Formula & Symmetry & Case & experimental value & Method & Atomic volume [Å3/atom] \\
\hline
InBr & #221 & - & InBr (Cmcm): volume 32.67 Å³/atom (diffraction) & DFT-PBEsol & 29.1 \\
Al$_4$CuCo$_3$ & #123 & +2.4% uniaxial strain along [100] & - & DFT-r2SCAN & 11.7 \\
SiBr$_4$ & #217 & at 2 GPa & SiBr4 (P21/c) at ambient pressure: volume 33.91 Å³/atom (147 K, diffraction) & rev-vdW-DF2 & 32.2 \\
Hf$_2$N$_2$Se & #194 & +0.8% biaxial strain in the (0001) plane & - & DFT-PBEsol & 14.9 \\